With rev-vdW-DF2, we obtain for PbSiC2 [P-3m1] an average DOS within approximately ±0.2 eV of the Fermi level of 0.445 states/eV per atom. Calculations on gray tin (Sn) with PBEsol yield an average DOS within approximately ±0.2 eV of the Fermi level of 0.054 states/eV per atom. With TPSS, we obtain for orthorhombic LaFeO3 [Imma] an average DOS within approximately ±0.2 eV of the Fermi level of 0.513 states/eV per atom, a spin polarisation of the electronic states near the Fermi level of -63.21 % and a maximum site-projected spin moment of 2.667 μ_B. In the lab, LaFeO3 (orthorhombic perovskite, Pnma) shows an ordered moment of 4.6 μB (for Fe). Calculations on trigonal Hf2CrN3 [P-3m1] ((0001)-plane biaxial strain: +1.5%) with PBE yield an average DOS within approximately ±0.2 eV of the Fermi level of 0.336 states/eV per atom, a spin polarisation of the electronic states near the Fermi level of -3.59 %, a maximum site-projected spin moment of 1.895 μ_B, a strain energy of 7.183 meV atom⁻¹ and an average in-plane normal stress (+ tensile, − compressive) of 6.996 GPa. With PBEsol, we obtain for tetragonal Sr2ZrRuO6 [I4/m] ((001)-plane biaxial strain: +2.4%) an average DOS within approximately ±0.2 eV of the Fermi level of 0.272 states/eV per atom, a spin polarisation of the electronic states near the Fermi level of -91.73 %, a maximum site-projected spin moment of 1.394 μ_B, a strain energy of 14.32 meV atom⁻¹ and an average in-plane normal stress (+ tensile, − compressive) of 7.465 GPa. Calculations on trigonal InCu2 [P-3m1] (same cell size and shape as AgCu2) with LDA yield an average DOS within approximately ±0.2 eV of the Fermi level of 0.297 states/eV per atom. With PBEsol, we obtain for tetragonal TaRu [P4/mmm] (+2% biaxial strain in (001), no Poisson relaxation) an average DOS within approximately ±0.2 eV of the Fermi level of 1.072 states/eV per atom and a mean carrier speed at the Fermi energy of 4.454 10⁵ m/s. With TPSS, we obtain for B2 ScRu (pressurized to 16 GPa) an average DOS within approximately ±0.2 eV of the Fermi level of 0.731 states/eV per atom and a mean carrier speed at the Fermi energy of 6.138 10⁵ m/s. Calculations on γ′-Cu3Al ((001)-plane biaxial strain: -1%) with r2SCAN yield an average DOS within approximately ±0.2 eV of the Fermi level of 0.301 states/eV per atom, a strain energy of 2.048 meV atom⁻¹ and an average in-plane normal stress (+ tensile, − compressive) of -2.621 GPa. Calculations on orthorhombic HfZr3CN3 [Amm2] (-3.6% strain along the [001] axis, no transverse cell relaxation) with AM05 yield an average DOS within approximately ±0.2 eV of the Fermi level of 0.250 states/eV per atom. With r2SCAN, we obtain for tetragonal TiNbCo6 [P4/mmm] ((001)-plane biaxial strain: +0.75%) an average DOS within approximately ±0.2 eV of the Fermi level of 0.813 states/eV per atom, a strain energy of 1.274 meV atom⁻¹ and an average in-plane normal stress (+ tensile, − compressive) of 2.679 GPa. With LAK, we obtain for cubic Ag3Bi [Pm-3m] an average DOS within approximately ±0.2 eV of the Fermi level of 0.323 states/eV per atom. With AM05, we obtain for rhombohedral ordered Si0.5Sn0.5 [R3m] (remark: doubtful) an average DOS within approximately ±0.2 eV of the Fermi level of 0.121 states/eV per atom. Calculations on IrPt2TiSi4 [Pm] (on the lattice of IrPt2NiSi4) with PBE (remark: doubtful) yield an average DOS within approximately ±0.2 eV of the Fermi level of 0.330 states/eV per atom. With LDA, we obtain for rock salt ZrN an average DOS within approximately ±0.2 eV of the Fermi level of 0.330 states/eV per atom and a mean carrier speed at the Fermi energy of 10.28 10⁵ m/s. With PBEsol, we obtain for CaCu5-type LaCo5 [P6/mmm] an average DOS within approximately ±0.2 eV of the Fermi level of 1.586 states/eV per atom, a spin polarisation of the electronic states near the Fermi level of -79.66 % and a maximum site-projected spin moment of 1.450 μ_B. Measurements on LaCo5 (P6/mmm) find an ordered moment of 1.6 μB (for Co, 293 K, time-of-flight neutron powder diffraction). Calculations on monoclinic NiCu2Al [P2/m] with PBE yield an average DOS within approximately ±0.2 eV of the Fermi level of 0.453 states/eV per atom and a mean carrier speed at the Fermi energy of 5.302 10⁵ m/s. Calculations on hcp Os (under uniaxial strain of -2% in the [11-20] direction) with PBEsol yield an average DOS within approximately ±0.2 eV of the Fermi level of 0.573 states/eV per atom, a mean carrier speed at the Fermi energy of 8.026 10⁵ m/s, a strain energy of 12.48 meV atom⁻¹ and a tension-positive uniaxial stress of -14.74 GPa. With PW91, we obtain for cubic RuSi2 [Fm-3m] (same cell size and shape as NiSi2) an average DOS within approximately ±0.2 eV of the Fermi level of 0.621 states/eV per atom and a mean carrier speed at the Fermi energy of 6.281 10⁵ m/s. With PBEsol, we obtain for trigonal NbCrN2 [P3m1] an average DOS within approximately ±0.2 eV of the Fermi level of 0.525 states/eV per atom, a mean carrier speed at the Fermi energy of 3.360 10⁵ m/s, a spin polarisation of the electronic states near the Fermi level of -13.29 % and a maximum site-projected spin moment of 1.405 μ_B. With r2SCAN, we obtain for cubic Rh2P [Fm-3m] (same cell size and shape as Rh2As) an average DOS within approximately ±0.2 eV of the Fermi level of 0.358 states/eV per atom, a mean carrier speed at the Fermi energy of 7.881 10⁵ m/s, a Voigt–Reuss–Hill shear modulus of 57.80 GPa, a stiffness matrix element C11 of 339.2 GPa, a stiffness matrix element C12 of 44.83 GPa and a stiffness matrix element C44 of 27.23 GPa. Calculations on HfCr3N4 [Cmmm] with PBEsol yield an average DOS within approximately ±0.2 eV of the Fermi level of 0.607 states/eV per atom, a spin polarisation of the electronic states near the Fermi level of 45.98 % and a maximum site-projected spin moment of 2.521 μ_B. Calculations on MgCuAsBr [P4/mmm] with PBE yield an average DOS within approximately ±0.2 eV of the Fermi level of 0.605 states/eV per atom and a mean carrier speed at the Fermi energy of 4.425 10⁵ m/s. With optB88-vdW, we obtain for orthorhombic Mn2Fe3 [Fmmm] ((001)-plane biaxial strain: -1.2%) an average DOS within approximately ±0.2 eV of the Fermi level of 1.248 states/eV per atom, a spin polarisation of the electronic states near the Fermi level of 41.84 % and a maximum site-projected spin moment of 2.027 μ_B.